Calculations on antiperovskite Sr3NSb in Pm-3m (at 2 GPa) with mBJ yield a calculated lowest direct band-gap energy E_dir of 0.697 eV. In the lab, Sr3NSb (Pm-3m) at ambient pressure shows a band gap of 1.15 eV (powder, diffuse reflectance).